crystal, symmetry, system, theory, remark, result, expt.
Zn3Hg2MgTe6, "P3m1, no. 156", "biaxial ε∥ = -3.6%, (10-10) plane", HSE06, -, cell parameter along the c axis 21.29 Å; density 6.271 g/cm^3; mean NN distance 2.672 Å; smallest first-neighbour distance of mercury 2.769 Å; distance from mercury to the furthest atom in its first coordination sphere 2.777 Å; εzz (z normal to the (10-10) plane) 3.352 %, -
B2PAs, "R3m, no. 160", "biaxial ε∥ = -1.2%, (10-10) plane", PBEsol, -, cell parameter along the c axis 15.92 Å; density 4.297 g/cm^3; mean NN distance 1.964 Å; smallest first-neighbour distance of arsenic 2.017 Å; distance from arsenic to the furthest atom in its first coordination sphere 2.056 Å; εzz (z normal to the (10-10) plane) 0.380 %, -
GeI3, "R-3, no. 148", "biaxial ε∥ = +1.5%, (10-10) plane", HSE06+D3, -, cell parameter along the c axis 23.81 Å; density 3.939 g/cm^3; mean NN distance 2.502 Å; smallest first-neighbour distance of iodine 2.512 Å; distance from iodine to the furthest atom in its first coordination sphere 2.514 Å; εzz (z normal to the (10-10) plane) -0.567 %, -
Zn4Mg4S7Se, "P3m1, no. 156", "biaxial ε∥ = -3%, (10-10) plane", HSE06, -, cell parameter along the c axis 25.06 Å; density 3.272 g/cm^3; mean NN distance 2.359 Å; smallest first-neighbour distance of selenium 2.473 Å; distance from selenium to the furthest atom in its first coordination sphere 2.525 Å; εzz (z normal to the (10-10) plane) 2.829 %, -
MnNb5, "P4/mmm, no. 123", uniaxially strained by +1% along [100], r²SCAN, -, cell parameter along the c axis 9.795 Å; density 8.573 g/cm^3; mean NN distance 2.763 Å; smallest first-neighbour distance of manganese 2.709 Å; distance from manganese to the furthest atom in its first coordination sphere 2.709 Å; ⟨ε⊥⟩ -0.356 %, -
RhLiNa2H6, "P-3m1, no. 164", -, PBEsol, doubtful, cell parameter along the c axis 4.940 Å, -
Ga4HgAs4Se, "R3m, no. 160", uniaxially strained by +3.6% along [1-100], HSE06, -, cell parameter along the c axis 50.22 Å; density 5.833 g/cm^3; mean NN distance 2.467 Å; smallest first-neighbour distance of mercury 2.555 Å; distance from mercury to the furthest atom in its first coordination sphere 2.694 Å; ⟨ε⊥⟩ -0.796 %, -
CuMnHf4, "P4/mmm, no. 123", uniaxially strained by -0.5% along [100], PBEsol, -, cell parameter along the c axis 10.70 Å; density 13.04 g/cm^3; mean NN distance 2.758 Å; smallest first-neighbour distance of copper 2.811 Å; distance from copper to the furthest atom in its first coordination sphere 3.157 Å; ⟨ε⊥⟩ 0.161 %, -
ScAuSe2, "P3m1, no. 156", -, PBEsol, doubtful, cell parameter along the c axis 6.630 Å; mean Au-site bond distance (CN = 4) 2.603 Å, -
luzonite Cu3AsS4, -, "biaxial ε∥ = -2.4%, (100) plane", r²SCAN, -, cell parameter along the c axis 10.22 Å; density 4.607 g/cm^3; mean NN distance 2.252 Å; smallest first-neighbour distance of sulfur 2.244 Å; distance from sulfur to the furthest atom in its first coordination sphere 2.290 Å; εzz (z normal to the (100) plane) 2.922 %, "unstrained Cu3AsS4 (famatinite, I-42m): a = 5.29, c = 10.465 Å; unstrained Cu3AsS4 (lusonite, I-42m): density = 4.478 g/cm³ (298 K, mineral, pycnometric)"
Ag3CuSe2, R32, -0.5% biaxial strain in the (11-20) plane, r²SCAN, -, cell parameter along the c axis 8.301 Å; density 7.131 g/cm^3; mean NN distance 2.510 Å; smallest first-neighbour distance of selenium 2.296 Å; distance from selenium to the furthest atom in its first coordination sphere 2.296 Å; εzz (z normal to the (11-20) plane) 0.703 %, "unstrained Ag1.5Cu0.5Se (alloy, fcc, Fm-3m): density = 7.9 g/cm³ (573 K, X-ray diffraction)"
chalcopyrite AgGaS2, I-42d, -, r²SCAN, doubtful: two programs disagree under PBEsol, cell parameter along the c axis 10.40 Å; smallest first-neighbour distance of sulfur 2.287 Å, "a = 5.75, c = 10.29 Å (chalcopyrite, 298 K)"
WCu2MgN4, "I-42m, no. 121", uniaxially strained by -3% along [100], r²SCAN, -, cell parameter along the c axis 9.057 Å; density 6.811 g/cm^3; mean NN distance 1.929 Å; smallest first-neighbour distance of nitrogen 1.878 Å; distance from nitrogen to the furthest atom in its first coordination sphere 2.053 Å; ⟨ε⊥⟩ 1.276 %, -
HgGeSe, "P21/m, no. 11", -, PBEsol, doubtful, cell parameter along the c axis 9.106 Å, -
In2PdPt3, "P4/mmm, no. 123", -, PBEsol, doubtful, cell parameter along the c axis 11.10 Å, -
Sn2Nb5V, "P-4m2, no. 115", "biaxial ε∥ = +0.8%, (100) plane", r²SCAN, -, cell parameter along the c axis 5.308 Å; density 8.581 g/cm^3, -
HgCl2 (mercury(II) chloride), "R-3m, no. 166", -, rev-vdW-DF2, doubtful, cell parameter along the c axis 17.35 Å, -
hexagonal nickel nitride, -, uniaxially strained by -1% along [11-20], r²SCAN, -, cell parameter along the c axis 4.261 Å; density 8.210 g/cm^3; mean NN distance 1.864 Å; smallest first-neighbour distance of nickel 1.863 Å; distance from nickel to the furthest atom in its first coordination sphere 1.870 Å; ⟨ε⊥⟩ 0.362 %, "unstrained Ni3N (hexagonal, P6322): a = 4.616, c = 4.298 Å, density = 7.66 g/cm³"
InBi (indium bismuthide), "P4/nmm, no. 129", "biaxial ε∥ = +1.5%, (100) plane", PBEsol, -, cell parameter along the c axis 4.984 Å; density 9.041 g/cm^3; mean NN distance 3.110 Å; smallest first-neighbour distance of indium 3.110 Å; distance from indium to the furthest atom in its first coordination sphere 3.954 Å; εzz (z normal to the (100) plane) -1.446 %, "unstrained InBi (PH4I type (B10), P4/nmm): a = 5, c = 4.77 Å"
WV2O6, P42/mnm, -0.75% uniaxial strain along [100], r²SCAN, -, cell parameter along the c axis 8.883 Å; density 6.707 g/cm^3; mean NN distance 1.935 Å; smallest first-neighbour distance of oxygen 1.926 Å; distance from oxygen to the furthest atom in its first coordination sphere 2.014 Å; ⟨ε⊥⟩ 0.297 %, "unstrained WV2O6 (P42/mnm): a = 4.621, c = 8.896 Å (diffraction); unstrained WV2O6 (trirutile, P42/mnm): density = 6.64 g/cm³ (powder, X-ray density)"
Mg6SnAl, P4/mmm, +1% biaxial strain in the (100) plane, r²SCAN, -, cell parameter along the c axis 8.864 Å; density 2.803 g/cm^3; mean NN distance 3.079 Å; smallest first-neighbour distance of magnesium 3.064 Å; distance from magnesium to the furthest atom in its first coordination sphere 3.191 Å; εzz (z normal to the (100) plane) -0.649 %, -
La2CdPtO6, R-3, -2.4% uniaxial strain along [1-100], HSE06, -, cell parameter along the c axis 13.94 Å; density 8.243 g/cm^3; mean NN distance 2.101 Å; smallest first-neighbour distance of lanthanum 2.358 Å; distance from lanthanum to the furthest atom in its first coordination sphere 2.823 Å; ⟨ε⊥⟩ 1.197 %, -
Ga5OsU, "P4/mmm, no. 123", "biaxial ε∥ = +1%, (100) plane", PBEsol, -, cell parameter along the c axis 6.676 Å; density 10.29 g/cm^3; mean NN distance 2.655 Å; smallest first-neighbour distance of gallium 2.531 Å; distance from gallium to the furthest atom in its first coordination sphere 3.065 Å; εzz (z normal to the (100) plane) -0.596 %, "unstrained Ga5OsU (HoGa5Co type, P4/mmm): a = 4.318, c = 6.813 Å"
Fe4ZnGa3, R-3m, -1.6% uniaxial strain along [1-100], PBEsol, -, cell parameter along the c axis 19.85 Å; density 8.908 g/cm^3; mean NN distance 2.450 Å; smallest first-neighbour distance of gallium 2.448 Å; distance from gallium to the furthest atom in its first coordination sphere 2.492 Å; ⟨ε⊥⟩ 0.542 %, -
6H-zinc sulphide, -, "biaxial ε∥ = -1%, (10-10) plane", HSE06, -, cell parameter along the c axis 18.61 Å; density 4.109 g/cm^3; mean NN distance 2.336 Å; smallest first-neighbour distance of sulfur 2.335 Å; distance from sulfur to the furthest atom in its first coordination sphere 2.345 Å; εzz (z normal to the (10-10) plane) 0.819 %, "unstrained ZnS (6H, P63mc): a = 3.82, c = 18.71 Å, density = 4.099 g/cm³"
PuB2C, "R-3m, no. 166", "biaxial ε∥ = +1.5%, (10-10) plane", PBEsol, -, cell parameter along the c axis 10.77 Å; density 10.34 g/cm^3; mean NN distance 1.741 Å; smallest first-neighbour distance of boron 1.486 Å; distance from boron to the furthest atom in its first coordination sphere 1.499 Å; εzz (z normal to the (10-10) plane) -0.573 %, "unstrained PuB2C (ThB2C-type rhombohedral, R-3m): a = 6.509, c = 10.818 Å (single crystal, 295 K, hexagonal setting, single-crystal X-ray diffraction)"
LaCsS2, "R-3m, no. 166", "biaxial ε∥ = -0.8%, (11-20) plane", r²SCAN, -, cell parameter along the c axis 24.06 Å; density 4.288 g/cm^3; mean NN distance 3.062 Å; smallest first-neighbour distance of lanthanum 2.909 Å; distance from lanthanum to the furthest atom in its first coordination sphere 2.924 Å; εzz (z normal to the (11-20) plane) 0.510 %, "unstrained LaCsS2 (α-NaFeO2 type, R-3m): a = 4.306, c = 24.08 Å (X-ray diffraction)"
Y4PdAu2Zn, R-3m, -1% uniaxial strain along [11-20], r²SCAN, -, cell parameter along the c axis 24.72 Å; density 8.510 g/cm^3; mean NN distance 3.031 Å; smallest first-neighbour distance of palladium 3.022 Å; distance from palladium to the furthest atom in its first coordination sphere 3.082 Å; ⟨ε⊥⟩ 0.345 %, -
delafossite silver aluminate, "R-3m, no. 166", uniaxially strained by +1.5% along [11-20], HSE06, -, cell parameter along the c axis 18.30 Å; density 6.217 g/cm^3; mean NN distance 1.959 Å; smallest first-neighbour distance of oxygen 1.912 Å; distance from oxygen to the furthest atom in its first coordination sphere 2.101 Å; ⟨ε⊥⟩ -0.266 %, "unstrained AgAlO2 (3-layer polytype, R-3m): a = 2.887, c = 18.316 Å (powder XRD)"
B7N5P2, R3m, +0.75% biaxial strain in the (11-20) plane, r²SCAN, -, cell parameter along the c axis 48.24 Å; density 3.274 g/cm^3; mean NN distance 1.615 Å; smallest first-neighbour distance of nitrogen 1.562 Å; distance from nitrogen to the furthest atom in its first coordination sphere 1.683 Å; εzz (z normal to the (11-20) plane) -0.319 %, -
Zn2SbTi3O8, "R-3m, no. 166", "biaxial ε∥ = +2%, (10-10) plane", r²SCAN, -, cell parameter along the c axis 16.57 Å; density 5.291 g/cm^3; mean NN distance 2.051 Å; smallest first-neighbour distance of antimony 2.263 Å; distance from antimony to the furthest atom in its first coordination sphere 2.276 Å; εzz (z normal to the (10-10) plane) -1.772 %, -
Ag2F3, "R-3c, no. 167", initial structure: R-3c, r²SCAN, doubtful, cell parameter along the c axis 13.72 Å, -